DFT results

At the TPSS level, TiNbCo4 (F-43m) (+1.2% biaxial strain in the (111) plane) shows a magnetic moment of 0.2 μB/atom.

At the vdW-DF level, Sn₃Si (P3m1) shows a volume of 34 Å³/atom.

At the PET-OMAD-S (machine-learned potential) level, Ba₂ZrTiO₆ (P4mm) (-2% (110) biaxial strain) shows an energy relative to the unstrained cell of 10.15 meV/atom and a mean in-plane stress, positive in tension of -6.201 GPa.

Experiment gives ZnSiO3 (C2/c) a volume of 11.05 Å³/atom (diffraction). At the SevenNet-0 (machine-learned potential) level, ZnSiO₃ (Ibam) (input symmetry Ibam, SG 72) shows a volume of 14 Å³/atom.

At the GGA-PBE level, Ti₂NbMoSi₈ (Pmm2) shows a volume of 15 Å³/atom.

Experiment gives unstrained Li2CdSnS4 (orthorhombic, Pmn21) a band gap of 3.26 eV. According to GGA-PBEsol, Li₂CdSnS₄ (Pmn2₁) (+3% biaxial strain in (010), no Poisson relaxation) has a computed smallest direct gap of 1.767 eV.

At the r2SCAN meta-GGA level, TaWN₂ (P3m1) (+2% strain along [0001], no Poisson relaxation) shows a density of states within about 0.2 eV of the Fermi level of 0.785 states/eV per atom, a mean Fermi velocity of 2.547 10⁵ m/s, an energy relative to the unstrained cell of 8.554 meV/atom and a uniaxial stress, positive in tension of 10.97 GPa.

At the GGA-PBE level, TeMoO₆ (P4/mmm) shows a formation energy of -1.3 eV/atom.

At the GGA-PBEsol level, Sc2AlN3 (P-3m1) (remark: doubtful: the gap is so narrow that the bands may be inverted) shows a hole mass (harmonic mean over directions) of 0.425 m_e.

At the HSE06@PBE level, GaAl₃Se₆ (Cm) shows a computed smallest direct gap of 1.732 eV.

When H2 (solid, P63/mmc) is measured, the band gap is 15.0 eV (solid molecular hydrogen). At the r2SCAN meta-GGA level, H (I4/mmm) shows a computed smallest direct gap of 10.36 eV.

According to GFN1-xTB (tight binding), Sn₃Si₅ (Pm) has a volume of 25 Å³/atom.

At the PBE+D3(BJ) level, Sr₂CuO₂Br₂ (I4/mmm) shows a formation energy of -2.1 eV/atom.

According to HSE06@PBE, W₂MoO₉ (Cmmm) (+1.6% (001) biaxial strain) has a computed smallest direct gap of 2.477 eV.

At the GGA-PBEsol level, CrB-type CuZr (+3% strain along [001], no Poisson relaxation) shows a mean distance to the nearest neighbour of 2.669 Å, a shortest distance from Zr to its first shell of neighbours of 2.765 Å and a longest distance from Zr to its first shell of neighbours of 3.353 Å.

At the GGA-PBEsol level, 2H-CuInO₂ (-3.6% (0001) biaxial strain) shows an energy relative to the unstrained cell of 23.70 meV/atom and a mean in-plane stress, positive in tension of -7.639 GPa.

According to GGA-PBE, La₃LuO₆ (P3m1) has a computed band gap of 3.8 eV.

According to PBE+D3(BJ), Sn₃S₂Se₄ (P3m1) (+0.75% strain applied along the [1-100] axis) (remark: doubtful) has an electron effective mass of 0.30 m_e.

Experiment gives unstrained LiBO2 (P21/c) an optical gap of 7.56 eV (vacuum-UV transmission cutoff). According to PBE+D3(BJ), LiBO₂ (I-42d) (-1.5% strain along [001], no Poisson relaxation) has a computed smallest direct gap of 7.524 eV.

According to GGA-PBE, CaMnOS (Pmmm) has a magnetic moment of 1.0 μB/atom.

According to PBE+D3, In2GaAlP4 (Cm) has a volume of 23 Å³/atom.

At the SevenNet-l3i5 (machine-learned potential) level, AgNbO₂S (Ima2) shows a shear modulus (Hill average) of 16.74 GPa, a Young's modulus (Hill average) of 45.82 GPa, a Poisson's ratio (Hill average) of 0.368, a longitudinal speed of sound in a polycrystal of 3.916 km/s, a transverse speed of sound in a polycrystal of 1.787 km/s and an elastic Debye temperature of 234.3 K.

According to GGA-PBEsol, Ga5AlP4As2 (Cm) (remark: without LO-TO splitting) has a highest zone-center phonon of 427 cm-1.

At the DFT-LDA level, La₃Ni₂B₂N₃ (I4/mmm) shows a density of states within about 0.2 eV of the Fermi level of 0.373 states/eV per atom.